Calculated properties

[RPBE] (11-20)-oriented CoCu surface (P-6m2), 12.3-Å-thick slab: net magnetic moment μ = 0.81 μ_B/atom
[GGA-PBEsol] 2H-copper scandium oxide: cell volume per atom = 12.6 A^3/atom; vs expt.: volume = 12.79 Å³/atom (250 K, diffraction)
[GGA-PBE] (11-20)-oriented MnHgTe2 surface (R3m), 9.1-Å-thick slab (remark: not the ground state): maximum site-projected spin moment = 4.227 μ_B
[LAK] (11-20)-oriented InGaAlAs3 surface (P3m1), 8.2-Å-thick slab: IP = 5.37 eV
[GGA-PBE] Mg2PtAg (P4/mmm): DOS within ~0.2 eV of E_F = 0.359 states/eV per atom, average band velocity magnitude at E_F = 7.764 10⁵ m/s
[SevenNet-0 (machine-learned potential)] lithium fluoride (Fm-3m): cell volume per atom = 8.5 A^3/atom; vs expt.: volume = 8.17 Å³/atom (diffraction)
[GGA-PBEsol] H2Cd2O2BrCl (P3m1), S_Br center, dopant: S, 25% (remark: doubtful): total magnetic moment per cell = 0.375 μ_B, maximum site-projected spin moment = 0.178 μ_B
[PW91] (001)-oriented η-AuSn4 surface (Ccce), 6.6-Å-thick slab (remark: doubtful: it includes the strain energy of another functional's geometry): surface formation energy = 0.48 J m⁻²
[r²SCAN+D3(BJ)-ATM] Sn2GeS3Se3 (P31m) (remark: doubtful): directionally averaged hole effective mass (harmonic mean) = 0.623 mₑ
[PBE0@PBE] Sb2S2BrI (Pmn21), sheet, 1 layer (remark: doubtful: the step to a band edge, which was taken from another method's bands, may not hold here): IP = 6.50 eV
[PBE0@PBE] (110)-oriented chalcopyrite silver gallium disulfide surface, 8.2-Å-thick slab: computed electronic band gap = 3.63 eV; vs expt.: bulk AgGaS2 (chalcopyrite, I-42d): band gap = 2.75 eV
[LDA] (11-20)-oriented In5NAs4 surface (R3m), 8.5-Å-thick slab (remark: doubtful: it includes the strain energy of another functional's geometry): surface formation energy = 0.48 J m⁻²
[MEAM (force field)] FeCo4 (Immm), (001) surface, 12.6 Å film: surface formation energy = 2.06 J m⁻²
[rVV10] WNbSeSTe2 (P3m1) (remark: doubtful: the average over energy may be far from the value at the Fermi level itself, and can even change the other way): DOS within ~0.4 eV of E_F = 0.457 states/eV per atom
[RPBE] (010)-oriented ordered Mg0.25Zn0.75O surface (Cm), 8.1-Å-thick slab: EA = 3.38 eV
[GGA-PBEsol] yttrium orthoniobate (P2/c), Lu_Y center, substituted fraction x = 1/4: cell parameter a = 5.070 Å, lattice constant b = 5.367 Å, c lattice constant = 5.260 Å, ⟨d_NN⟩ (dopant site, 8-fold coordination) = 2.304 Å, volumetric strain based on volume per atom = -1.246 %
[HSEsol] (11-20)-oriented PbSnSeTe surface (R3m), 4.4-Å-thick slab: IP = 5.03 eV
[SevenNet-l3i5 (machine-learned potential)] ZrGe5N8 (R-3m), Zr_Ge[0] center (4-fold site), supercell size: 28 atoms, reference: pure elements: formation energy E_f = -2.96 eV
[GGA-PBEsol] ScInAlGaO6 (R3): compression modulus = 200 GPa
[r²SCAN] titanium monosilicide (Cmmm): cell parameter a = 3.636 Å, lattice constant b = 4.179 Å, c lattice constant = 3.798 Å
[WC] (0001)-oriented quartz-type germanium(IV) oxide surface, 9.5-Å-thick slab: IP = 8.21 eV
[SCAN] (001)-oriented aluminum orthotantalate surface (P2/c), 7.3-Å-thick slab: EA = 3.56 eV
[r²SCAN] Y3InAlN5 (Imm2): cell volume per atom = 13.2 A^3/atom
[GGA-PBE] NiCoAl (F-43m): cell volume per atom = 13.8 A^3/atom